When Ge6Si5Sn (space group C2, No. 5) (under biaxial strain of -2% in the (010) plane) is calculated with PBE, the V/N is 23 Å3/atom.
We ran PET-OMat-S (machine-learned potential) on Pb3S2Se (space group I4/mmm, No. 139) and found that its V/N is 28 Å3/atom.
When LiAlAs2O7 (space group C2) is calculated with vdW-DF-C09, the V/N is 11 Å3/atom.
When MnNi2Si (space group P42/mmc) is calculated with PET-OMat-S (machine-learned potential) (remark: not the ground state), the V/N is 12 Å3/atom.
When tetragonal perovskite BaO3Ti (under biaxial strain of -0.5% in the (100) plane) is calculated with WC, the V/N is 13 Å3/atom. In the lab, unstrained BaO3Ti (P4mm) shows a volume of 12.86 Å³/atom (diffraction).
When antiperovskite Cr3GaN is calculated with PET-OMAD-S (machine-learned potential), the V/N is 11 Å3/atom.
We ran PET-OMat-S (machine-learned potential) on C2SiTa (space group P3m1, No. 156) (-1.5% uniaxial strain parallel to [11-20]) and found that its V/N is 12 Å3/atom.
When L12 Ni3Fe (space group Pm-3m) (+1% uniaxial strain along [001]) is calculated with MACE-MPA-0 (machine-learned potential), the V/N is 11 Å3/atom. Experimentally, unstrained Ni3Fe (Pm-3m) has a volume of 11.14 Å³/atom (diffraction).